| crystal | symmetry | case | theory | result | experiment |
|---|---|---|---|---|---|
| Cd2Hg3Se2Te3 | Imm2 | -3% biaxial strain in the (001) plane | PET-OMat-S (machine-learned potential) | strain energy E_s 7.616 meV/atom; average in-plane stress (tensile positive) -1.210 GPa | - |
| orthorhombic perovskite BaTiO3 | - | - | SevenNet-l3i5+D3(BJ) (machine-learned potential) | V/N 13.1 A^3/atom | volume 12.85 Å³/atom (diffraction) |